TPSS predicts that Mg2Hg3O5 (Imm2) (remark: doubtful: it includes the strain energy of another functional's geometry) has a heat of formation of -1.17 eV/atom.
revPBE predicts that davemaoite (CaSiO3) (Pm-3m) has a V/N of 9.6 Å³/atom. In the lab, CaSiO3 (P-1) shows a volume of 13.36 Å³/atom (diffraction).